[DFT-PBEsol] chromium diboride in P63/mmc, hexagonal: enthalpy of formation = -0.46 eV atom⁻¹; vs measured: CrB2 (P6/mmm): formation enthalpy = -119 kJ/mol (at 298 K, by solute-solvent drop calorimetry)
[PET-OMat-S (machine-learned potential)] Ba3PCl3 in Pm-3m (remark: without LO-TO splitting): highest Γ-point phonon frequency = 163 cm-1